DFT results

PBE0@PBE run on Cd4 Se1 Te3 (P3m1), (0001) in-plane biaxial strain of +1% finished: calculated electronic band gap = 1.68 eV
DFT-PBE run on Sn3S2 (tin sulfide) (P21/m) finished: calculated electronic band gap = 0.00 eV
hybrid DFT (HSE06) run on HfSSe (P3m1) finished: calculated electronic band gap = 1.24 eV
rSCAN run on Re1 S1 Se1 (P-6m2) finished: calculated electronic band gap = 0.00 eV; vs measured: Re1 S1 Se1 (alloy, P-1): optical gap 1.39 eV (exciton peak in optical absorption)
HSE06@PBE run on LuGa2AlO6 (lutetium gallium aluminum oxide) (R3), R3 ordered phase, 23% dissimilar pairs finished: calculated electronic band gap = 4.94 eV
GLLB-SC run on RbLiTa2O6 (rubidium lithium tantalum oxide) (R32), at 20 gigapascals finished: calculated electronic band gap = 4.91 eV
r2SCAN+D3(BJ) run on rock-salt zinc oxide (Fm-3m) finished: calculated electronic band gap = 1.33 eV; vs measured: ZnO (wurtzite, P63mc): band gap 3.35 eV (300 K, direct)
HSE06@PBE run on In3GaSe4 (indium gallium selenide) (P3m1), (0001) in-plane biaxial strain of +1% finished: calculated electronic band gap = 0.71 eV
PBE0@PBE run on MgZn2O3 (P3m1), P3m1 order with 17% unlike pairs finished: calculated electronic band gap = 3.75 eV; vs measured: MgZn2O3 (alloy, P63mc): band gap 3.99 eV (film, optical transmission)
PBE0@PBE run on orthorhombic germanium selenide, -4.5% uniaxial strain parallel to [001] finished: calculated electronic band gap = 1.54 eV; vs measured: unstrained GeSe (orthorhombic, Pnma): band gap 1.16 eV
DFT-PBEsol run on intermetallic RePtNiGa (F-43m) (remark: not the ground state) finished: calculated electronic band gap = 0.00 eV
hybrid DFT (HSE06) run on NaLi3H8N4 (C2), at 3 GPa finished: calculated electronic band gap = 4.61 eV
DFT-PBE run on C3 Ge2 Si5 (Imm2), +1% uniaxial strain parallel to [001] finished: calculated electronic band gap = 0.00 eV
DFT (LDA) run on Mo4 S1 Te7 (Cm) finished: calculated electronic band gap = 0.52 eV
HSE06@PBE run on In2AlP3 (indium aluminum phosphide) (Imm2) finished: calculated electronic band gap = 2.13 eV
B3LYP run on carbon dioxide phase V finished: calculated electronic band gap = 10.22 eV